Computed values

1. NbCuZn2 (P4/mmm, No. 123): r²SCAN cell volume per atom 14.2 Å3/atom
2. ScMnNi4 (F-43m, No. 216): PBEsol cell volume per atom 12.4 Å3/atom
3. Sn2PtS4Se2 (C2/m, No. 12), (100) in-plane biaxial strain of -0.5%: rVV10 (remark: without LO-TO splitting) top zone-centre optical mode 297 cm-1
4. Cd4HgS3Te2 (R3m, No. 160): Stillinger-Weber (force field) bulk elastic modulus 52 GPa
5. CuAu-I-type MnPd, +2% uniaxial strain parallel to [001]: LDA DOS within ~0.4 eV of E_F 0.539 states/eV per atom, largest atomic spin magnetic moment 3.590 Bohr magnetons; vs measured: unstrained MnPd (CuAuI type, P4/mmm): ordered moment 4.4 μB (for Mn, 298 K, neutron diffraction)
6. TiHfGa6 (P4/mmm, No. 123): PET-OMat-S (machine-learned potential) cell volume per atom 16.7 Å3/atom
7. RhLiCu4 (F-43m): PET-MAD-S 1.6 (machine-learned potential) cell volume per atom 12.5 Å3/atom
8. Ga2B2N2SbAs (Cm, No. 8): r²SCAN formation energy per atom -0.11 eV per atom
9. CuPtAl2 (Pmmm, No. 47): r²SCAN cell volume per atom 13.7 Å3/atom
10. cubic tungstic oxide: r²SCAN cell parameter a 3.796 angstrom, theoretical density 7.036 g/cm³, average nearest-neighbor distance 1.898 angstrom, average bond length from O to its 2 closest atoms 1.898 angstrom; vs measured: a = 3.772 Å (powder); WO3 (P21/c): density 7.16 g/cm³
11. Ca2HfZrP4 (P2/m, No. 10): HISS cell volume per atom 21.1 Å3/atom
12. Zn2SeTe (R3m, No. 160): Stillinger-Weber (force field) cell volume per atom 25.6 Å3/atom
13. Sr5Sb2OTe (P4/mmm, No. 123): SevenNet-0 (machine-learned potential) (remark: without LO-TO splitting) top zone-centre optical mode 281 cm-1
14. AgAlTe2 (I-42d), -0.8% uniaxial strain along [110]: r²SCAN+SOC E(ε) − E(0) 0.293 meV/atom, σ (uniaxial, tension positive) -0.381 GPa
15. Zn6S2Te3Se (P1): PBEsol bulk elastic modulus 60 GPa
16. CdSn3TeSSe2 (Amm2, No. 38), lattice fixed to that of CdZn3TeSSe2: PBEsol frequency of the lowest Γ-point optical mode (negative values denote imaginary frequencies) -84.34 cm-1